Relaxed structures from a DFT study of 2H-MoSe2 (P63/mmc) with I on 6.25% of the Se sites (2.0×10²¹ cm⁻³); bulk layered crystal, periodic array of neutral dopants, at the undoped r2SCAN+rVV10 lattice

They can include metastable forms, forms that only their symmetry keeps from distorting, and reference structures, such as a clean host or a free molecule. Many lattices were held, and may come from another functional.

A doped cell (Mo8Se15I), relaxed in r2SCAN+rVV10 on the undoped crystal's lattice:
{"group": "P3m1", "cell": {"a": 6.611, "c": 13.093}, "sites": [["I", "1b", "1/3", "2/3", 0.3963], ["Mo", "1a", 0, 0, 0.2455], ["Mo", "1b", "1/3", "2/3", 0.7523], ["Mo", "3d", 0.333, 0.1665, 0.753], ["Mo", "3d", 0.504, 0.0079, 0.2452], ["Se", "1a", 0, 0, 0.6257], ["Se", "1a", 0, 0, 0.8797], ["Se", "1b", "1/3", "2/3", 0.1221], ["Se", "3d", 0.0005, 0.5002, 0.8795], ["Se", "3d", 0.3326, 0.1663, 0.3729], ["Se", "3d", 0.3341, 0.167, 0.1177], ["Se", "3d", 0.5007, 0.0015, 0.6261]]}
